Simulation summary

Ag2Na4Rb2SO3 [#6] was studied in HSE06 hybrid DFT, where its theoretical band gap equals 2.72 eV.

TiLi2TeO6 [#146] was studied in GW (G0W0 from HSE06), where its theoretical band gap equals 5.63 eV. In the lab, TiLi2TeO6 (Pnn2) shows a band gap of 3.67 eV.

Within GGA-PBEsol, AcCuOTe [P4/nmm] (+1% biaxial strain in the (001) plane) is found to have a theoretical band gap of 0.96 eV.

Within r2SCAN meta-GGA, Ga3YN4 [#25] is found to have a theoretical band gap of 1.78 eV.

BSiPN4 [#146] was studied in r2SCAN meta-GGA, where its theoretical band gap equals 4.79 eV.

ordered Rb0.5K0.5SbS2 [#5] was studied in DD-RSH-CAM, where its theoretical band gap equals 3.06 eV.

FeTa5 [#123] (-1.2% biaxial strain in the (100) plane) was studied in HSEsol, where its theoretical band gap equals 0.00 eV.

ordered Mg0.2Cd0.2Hg0.6S [#160] was studied in HSE06 hybrid DFT, where its theoretical band gap equals 1.13 eV.

Within MN12-SX, Rb2PbI4 [C2/m] is found to have a theoretical band gap of 3.32 eV.

C49 TiSi2 [#63] was studied in r2SCAN meta-GGA, where its theoretical band gap equals 0.00 eV. Measurements on TiSi2 (Cmcm) find a band gap of 0 eV (C49, metallic, no gap).

Within HISS, PtHfSSe3 [#156] (at 1.5 GPa) is found to have a theoretical band gap of 0.79 eV.

Within HISS, Mo5V2Ta [#139] (on the lattice of TaNb2Mo5) is found to have a theoretical band gap of 0.00 eV.

Within HISS, ordered YAgSe1.5S0.5 [#8] (at 8 GPa) is found to have a theoretical band gap of 2.66 eV.

Within revPBE0, ordered In0.25Ga0.75As [#6] (on the lattice of InGa3P4) is found to have a theoretical band gap of 2.13 eV. Measurements on In0.25Ga0.75As (alloy, F-43m) find a band gap of 1.18 eV (film, strained on GaAs, optical measurement).

Within r2SCAN meta-GGA, B3PAsSb [#8] (+1.6% uniaxial strain along [100], other dimensions held) is found to have a theoretical band gap of 0.75 eV.

Within GGA-PBEsol, ordered Cd0.8Hg0.2S0.2Se0.2Te0.6 [#8] is found to have a theoretical band gap of 0.00 eV.